hybrid DFT (HSE06) gives Heusler Co2MnGa (under uniaxial strain of +1.5% in the [111] direction) a calculated band gap of 0.0 eV. Experiment gives unstrained Co2MnGa (Fm-3m) a band gap of 0 eV (a metal, no gap).